Calculated properties

hybrid DFT (HSE06) run on hexagonal cadmium hydroxide finished: calculated smallest direct band-gap energy Eg,dir = 3.78 eV
DFT (PBE) run on magnesium hydroxyfluoride (space group Pnma, #62) finished: volume per atom = 9 Å³/atom [expt.: volume = 9.10 Å³/atom (diffraction)]
DFT (PBE) run on WOsIr3Cu5 (space group P4/mmm), no spin finished: volume per atom = 13 Å³/atom
r2SCAN+U run on MnV2O5 (space group C2/c, #15) finished: largest local moment = 4.07 μ_B, μ_0M_s = 0.96 T, lowest energy among non-FM spin configurations, referenced to FM = 10 meV per magnetic atom
DFT (r2SCAN) run on MgCu4Sn-type GdMgNi4 finished: volume per atom = 14 Å³/atom
DFT (r2SCAN) run on CsAlGeSi4 (space group P42/mmc, #131) finished: magnetic moment = 0.0 Bohr magnetons per atom
PBE disordered spins, mean field run on Heusler Co2MnGe, transition: Curie finished: mean-field estimate of the Curie point from a disordered-spin calculation = 1042 K
DFT (r2SCAN) run on Tl4MoO5 (space group R3c, #161) finished: ΔEf = -1.3 eV atom⁻¹
hybrid DFT (HSE06) run on ordered AuBr0.5Cl0.5 (space group I41md, #109) finished: calculated smallest direct band-gap energy Eg,dir = 2.28 eV
DFT (r2SCAN) run on PrFeCo4 (space group P-6m2, #187) finished: ΔEf = 0.0 eV atom⁻¹
hybrid DFT (HSE06) run on nickel chromate (space group Cmcm, #63) finished: ΔEf = -1.5 eV atom⁻¹
DFT (r2SCAN) run on neodymium oxyhydride (space group P-62m, #189) finished: ΔEf = -2.4 eV atom⁻¹
DFT (r2SCAN) run on ordered Na0.375Li0.625F (space group F222, #22) finished: ρ = 2.75 g cm⁻³, decomposition energy ΔEd (compound minus competing phases) = 47 meV per atom, E_coh = 4.18 eV atom⁻¹
r2SCAN+rVV10 run on V4O4Cl (space group Pmmn) finished: volume per atom = 12 Å³/atom
DFT (r2SCAN) run on GdBS3 (space group P-1, #2) finished: ΔEf = -1.4 eV atom⁻¹
hybrid DFT (HSE06) run on Sc3PS2I2 (space group Immm, #71) finished: calculated band gap = 1.2 eV